WMoN2 [P-6m2], on the lattice of NbMoN2
functional: PBEsol
longitudinal sound velocity vl (polycrystalline): 6.633 km s⁻¹
polycrystalline transverse sound velocity: 3.513 km s⁻¹
Debye temperature (elastic): 537.9 K

tetragonal TaWNb2Si4Sb4 [I4mm]
functional: r2SCAN
theoretical bandgap: 0.00 eV

beta-tridymite silica, [11-20], [0001] shear strain component = +2.25%
functional: PBEsol+D3
average electron effective mass: 2.30 m_0
experiment: SiO2 (amorphous): electron mass = 0.5 m_e (film, tunnelling effective mass, thermally grown thin oxide, Fowler-Nordheim tunnelling)

triclinic C26H17I2NO4 [P-1]
functional: DD-r2SCANH
theoretical minimum direct band gap: 5.220 eV

rhombohedral Sc4RuCu2Zn [R-3m]
functional: LDA (VWN)
D(E) averaged from about 0.2 eV below to about 0.2 eV above EF: 0.720 states/eV per atom

trigonal Ti4S3SeTe4 [P3m1], fixed Mo4S3SeTe4 cell
functional: rev-vdW-DF2
spin polarization ratio near the Fermi energy: 2.31 %
highest spin magnetic moment among all atomic sites: 0.136 μ_B

tetragonal PdPt4Ni3 [I4/mmm], (110) biaxial strain, ε∥ = +1.5%, ε⊥ = 0
functional: PET-OMat-S (machine-learned potential)
energy difference ΔE with respect to the unstrained lattice: 8.645 meV per atom
mean in-plane stress σ∥ (positive = tensile): 6.392 GPa

tetragonal MoPt4 [I4/m]
functional: PET-MAD-S 1.6 (machine-learned potential)
lowest Γ-point phonon frequency excluding acoustic modes (imaginary reported as negative): 106.0 cm^-1

monoclinic In3Ga2As5 [C2]
functional: rev-vdW-DF2
remark: doubtful: it includes the strain energy of another functional's geometry
E_form: -0.22 eV/atom

tetragonal Ca3In2O6 [I4/mmm]
functional: r2SCAN
atomic volume: 14.6 Å3/atom

In2BiSe [P4/mmm]
functional: r2SCAN
atomic volume: 28.0 Å3/atom

tetragonal FePtPdNi5 [P4/mmm]
functional: PBEsol+SOC
magnetic moment per atom: 0.79 Bohr magnetons per atom

orthorhombic Fe3Co3PdNi5 [Pmm2], at 4 GPa
functional: r2SCAN
D(E) averaged from about 0.4 eV below to about 0.4 eV above EF: 0.594 states/eV per atom
spin polarization ratio near the Fermi energy: -55.27 %
highest spin magnetic moment among all atomic sites: 3.085 μ_B

tetragonal V4AlSn [I422]
functional: PBEsol
C33: 283.4 GPa
C44: 41.83 GPa
Voigt-Reuss-Hill Poisson ratio ν_VRH: 0.399
longitudinal sound velocity vl (polycrystalline): 5.391 km s⁻¹
polycrystalline transverse sound velocity: 2.214 km s⁻¹
Debye temperature (elastic): 300.4 K

rhombohedral HfNb3O6 [R-3]
functional: PBEsol
remark: doubtful
average electron effective mass: 2.43 m_0

hexagonal NbW3S4Se4 [P-6m2], (0001) biaxial strain, ε∥ = -3%, ε⊥ = 0
functional: GFN1-xTB (tight binding)
D(E) averaged from about 0.4 eV below to about 0.4 eV above EF: 0.474 states/eV per atom

orthorhombic Rh3Co4Ni [Pmm2]
functional: PBEsol+DMFT
theoretical bandgap: 0.00 eV

rhombohedral Sr2PtHg [R3m]
functional: HSE06
theoretical bandgap: 0.00 eV

monoclinic Ca2Pt2GaSn3 [Cm], at 1.5 GPa
functional: HSE06
theoretical bandgap: 0.00 eV

ε-Fe3Ge, +2.4% axial strain along [0001] at fixed cross-section
functional: PBEsol
D(E) averaged from about 0.2 eV below to about 0.2 eV above EF: 0.678 states/eV per atom
spin polarization ratio near the Fermi energy: -27.84 %
highest spin magnetic moment among all atomic sites: 2.116 μ_B
σ (uniaxial, tension positive): 7.822 GPa
experiment: unstrained Fe3Ge (hexagonal kagome, Mn3Sn type, P63/mmc): ordered moment = 2 μB (for Fe)

tetragonal CS2 (carbon disulfide) [P42/mnm], +0.75% (001) biaxial strain
functional: HSE06+D3
theoretical minimum direct band gap: 4.101 eV

orthorhombic GeH2ClI [Pna21], at 8 GPa
functional: r2SCAN0
theoretical bandgap: 5.03 eV

rhombohedral VCr2GaO6 [R3]
functional: CHGNet 0.3.0 (machine-learned potential)
remark: not the ground state
atomic volume: 10.4 Å3/atom

monoclinic Pb2ZnHgTe4 [P2/m], at 1.5 GPa
functional: GAM
D(E) averaged from about 0.2 eV below to about 0.2 eV above EF: 0.252 states/eV per atom

AlB2P2Sb [P3m1]
functional: PBEsol
Debye temperature (elastic): 565.1 K

tetragonal IrPd2 [I4/mmm], at 12 GPa
functional: HSE06
D(E) averaged from about 0.2 eV below to about 0.2 eV above EF: 1.054 states/eV per atom
⟨vF⟩: 5.318 10⁵ m/s

rhombohedral CdScPS [R3m]
functional: r2SCAN
C13: 49.56 GPa
C33: 99.70 GPa
C44: 11.37 GPa
Voigt-Reuss-Hill Poisson ratio ν_VRH: 0.395
longitudinal sound velocity vl (polycrystalline): 4.793 km s⁻¹
polycrystalline transverse sound velocity: 1.994 km s⁻¹

orthorhombic Fe2PtPd3Ni2 [Pmmm]
functional: PBEsol
magnetic moment per atom: 1.14 Bohr magnetons per atom

monoclinic TaPtSe3Te [Cm], -2% (100) biaxial strain
functional: r2SCAN+D3(BJ)
a-axis length: 14.20 Å
lattice constant b: 3.569 Å
lattice constant c: 6.034 Å
ρ_calc: 8.877 g cm⁻³
nearest-neighbor distance averaged over all atoms: 2.539 Å
shortest Ta nearest-neighbour distance: 2.451 Å

rhombohedral Ti2GaC [R3m], [1-100] axis strained uniaxially by +1%
functional: HISS+SOC
theoretical bandgap: 0.00 eV

orthorhombic V2Cr2Al5 [Immm], (001) biaxial strain, ε∥ = +2%, ε⊥ = 0
functional: PBEsol+DMFT
largest lasting magnetic moment of any d shell in the paramagnetic regime: 1.352 μ_B
largest instantaneous d-shell moment m_inst: 2.448 μ_B
m*/m_band: 2.132

orthorhombic Hf3AlP [Cmcm]
functional: PBEsol
D(E) averaged from about 0.2 eV below to about 0.2 eV above EF: 0.674 states/eV per atom
GH: 54.03 GPa
Hill-averaged Young's modulus: 141.9 GPa
Voigt-Reuss-Hill Poisson ratio ν_VRH: 0.313
longitudinal sound velocity vl (polycrystalline): 4.407 km s⁻¹
polycrystalline transverse sound velocity: 2.300 km s⁻¹